How well do first-principles methods describe (CH7N4)2(C3H2N8) (P21)?

Volume
- calculated, r2SCAN: 8.97 Å³/atom
- measured: 8.89 Å³/atom (153 K, diffraction)